Co3NiSi8 in C2/m by SevenNet-0 (machine-learned potential) => cell volume per atom 13 Å³ per atom
Se4SnTi, two-dimensional crystal, -0.75% in-plane biaxial strain by PBE => E_vac − EF 5.6 eV
HgPSe3 in C2/m by PBE+D3(BJ) => cell volume per atom 25 Å³ per atom; vs experiment: HgPSe3 (C2/c): volume 25.06 Å³/atom (diffraction)
InSbSeTe2 in R3m, -3% (0001) biaxial strain by PBE+D3(BJ) => strain energy per atom 12.89 meV/atom, ⟨σ∥⟩ (tension positive) -2.469 GPa